{"formula": "alpha-P4S3", "sg": "Pnma", "xc": "BLYP", "remark": "it relaxed far from the starting structure", "formation energy [eV per atom]": -0.20, "measured": "formation enthalpy = -224.6 kJ/mol (298 K)"}
{"formula": "rock-salt YS", "sg": "Fm-3m", "xc": "r2SCAN+D3", "formation energy [eV per atom]": -2.32}
{"formula": "delafossite InCuO2", "xc": "HSE06+D3", "formation energy [eV per atom]": -1.20}
{"formula": "Au2Nb", "sg": "No. 191", "xc": "r2SCANh", "formation energy [eV per atom]": -0.17}
{"formula": "LuCo3B2", "sg": "P6/mmm", "xc": "rev-vdW-DF2", "formation energy [eV per atom]": -0.55}
{"formula": "VRu2Si", "sg": "No. 225", "xc": "HSEsol", "formation energy [eV per atom]": -0.91}
{"formula": "rocksalt AgBr", "sg": "No. 225", "xc": "revPBE", "formation energy [eV per atom]": -0.31, "measured": "formation enthalpy = -99.5 kJ/mol (298 K)"}
{"formula": "rocksalt VO", "sg": "No. 225", "case": "after r2SCAN+U structural relaxation", "xc": "RPA", "remark": "from bcc V and O₂ molecules", "formation energy [eV per atom]": -1.99, "measured": "formation enthalpy = -431.8 kJ/mol (face-centred cubic, 298 K)"}
{"formula": "CsCl-type RuTi", "xc": "revPBE", "formation energy [eV per atom]": -0.74, "measured": "formation enthalpy = -154 kJ/mol (calorimetry)"}
{"formula": "pseudo-hollandite Cr5TlSe8", "xc": "r2SCAN+D3", "remark": "D3 may have made this false", "formation energy [eV per atom]": -0.86}
{"formula": "spinel CuRh2S4", "sg": "Fd-3m", "xc": "r²SCAN", "formation energy [eV per atom]": -0.58}
{"formula": "ilmenite-type BiNaO3", "xc": "revPBE+D3", "formation energy [eV per atom]": -1.18}
{"formula": "trigonal SrGe2", "xc": "r2SCAN+rVV10", "formation energy [eV per atom]": -0.59}
{"formula": "Dy2O3", "sg": "No. 206", "xc": "BEEF-vdW", "formation energy [eV per atom]": -3.61, "measured": "formation enthalpy = -1863.6 kJ/mol"}
{"formula": "SnAu2K2S4", "sg": "No. 2", "xc": "revPBE+D3", "formation energy [eV per atom]": -0.68}
{"formula": "A15 V3Ir", "sg": "Pm-3n", "xc": "revTPSS", "formation energy [eV per atom]": -0.49}